First-principles data

Compound  Space group  Case  Functional  Remark  Result  expt.
Al$_{2}$Ga$_{2}$NP$_{3}$  P1  neutral Ga on the P site (site 3 of 3), 32 atoms/cell  HISS  -  theoretical widest band gap in the vicinity of the Fermi level 0.516 eV; theoretical gap between the highest occupied and lowest unoccupied levels 0.516 eV  -
wurtzite-stannite Cu2HgGeS4  Pmn21  -  vdW-DF  -  theoretical widest band gap in the vicinity of the Fermi level 0.338 eV; theoretical gap between the highest occupied and lowest unoccupied levels 0.338 eV  band gap 1.6 eV (high-temperature orthorhombic)
titanium orthosilicate  F-43m  substitutional Hf on the Ti site, dopant: Hf, 25%  DFT-r2SCAN  -  theoretical widest band gap in the vicinity of the Fermi level 4.567 eV; theoretical gap between the highest occupied and lowest unoccupied levels 4.567 eV  -
PbHgZn2Te4  Pmm2  -  DFT-HSE06  -  theoretical widest band gap in the vicinity of the Fermi level 1.243 eV; theoretical gap between the highest occupied and lowest unoccupied levels 1.243 eV  -
PtSn$_{3}$S$_{7}$Se  Cm  -  DFT (LDA)  -  theoretical widest band gap in the vicinity of the Fermi level 0.725 eV; theoretical gap between the highest occupied and lowest unoccupied levels 0.725 eV  -
SnPdScLi  F-43m  substitutional Tl on the Sn site, 1/8 substitution  DFT-HSE06  -  theoretical widest band gap in the vicinity of the Fermi level 0.531 eV; theoretical gap between the highest occupied and lowest unoccupied levels 0.000 eV  -
cubic magnesium peroxide  -  -  vdW-DF-cx  -  theoretical widest band gap in the vicinity of the Fermi level 3.816 eV; theoretical gap between the highest occupied and lowest unoccupied levels 3.816 eV  MgO2 (Pa-3): optical gap 4.41 eV (nanostructure, UV-Vis absorption)
ZnMg$_{7}$O$_{8}$  R-3m  substitutional In on the Mg site (site 2 of 4), dopant: In, 4.76%  DFT-HSE06  doubtful: the moment doesn't fit the electron count, so bands are partly filled on this k-mesh  theoretical widest band gap in the vicinity of the Fermi level 4.050 eV; theoretical gap between the highest occupied and lowest unoccupied levels 0.000 eV; total spin moment per cell 0.778 Bohr magnetons; largest local magnetic moment (spin contribution) 0.279 Bohr magnetons  -
Cd$_{2}$OS  Cm  neutral vacant O site (site 1 of 2), 32 atoms/cell  RS-DDH  -  theoretical widest band gap in the vicinity of the Fermi level 2.040 eV; theoretical gap between the highest occupied and lowest unoccupied levels 2.040 eV  -
KHgC3N3S3  P21/m  B substituting for C (site 3 of 3), 1 in 12  r2SCANh  -  theoretical widest band gap in the vicinity of the Fermi level 1.557 eV; theoretical gap between the highest occupied and lowest unoccupied levels 1.331 eV; total spin moment per cell 1 Bohr magnetons; largest local magnetic moment (spin contribution) 0.375 Bohr magnetons  -
Zn$_{2}$CdTe$_{3}$  Cmc2$_{1}$  -  DD-RSH-CAM  -  theoretical widest band gap in the vicinity of the Fermi level 2.317 eV; theoretical gap between the highest occupied and lowest unoccupied levels 2.317 eV  -
open-framework silicon (Si24)  -  substitutional Zn dopant (site 1 of 3), 1/60 substitution  optB86b-vdW  doubtful: the moment doesn't fit the electron count, so bands are partly filled on this k-mesh  theoretical widest band gap in the vicinity of the Fermi level 0.284 eV; theoretical gap between the highest occupied and lowest unoccupied levels 0.000 eV  undoped Si (Si24, orthorhombic, Cmcm): band gap 1.3 eV (direct, approximate value)